Computed values

CdIr2Se4 [Fd-3m]
functional: DFT-HSE06
calculated minimum direct energy gap: 1.75 eV

Mg₂InSbTe₂(112̄0) surface [R3m]
functional: r2SCAN+rVV10
specific surface energy: 0.46 J m⁻²

CaV₂O₄ [Fddd]
functional: r2SCAN+U
maximum on-site magnetic moment: 1.55 μB
saturation magnetization: 0.00 T
ferromagnetic stabilization energy relative to the lowest competing magnetic order: -2 meV per magnetic atom
measured: CaV2O4 (antiferromagnetic low-temperature phase, P21/c): ordered moment 1.06 μB (for V, neutron powder diffraction)

Zn₄SeS₃ [P6₃mc]
functional: DFT-r2SCAN
shear modulus of elasticity: 34 GPa
Young modulus: 88 GPa